calcium carbide (CaC$_2$) [I4/mmm] / SevenNet-0+D3(BJ) (machine-learned potential) / V/N: 15.6 A^3/atom; vs expt.: CaC2 (P-1): volume 16.32 Å³/atom (diffraction)
scandium antimonide (ScSb) [Pm-3m] / RPA@r2SCAN / ΔH$_f$: -0.66 eV atom⁻¹; vs expt.: ScSb (Fm-3m): formation enthalpy -224 kJ/mol, or -1.161 eV/atom (298 K, direct synthesis calorimetry)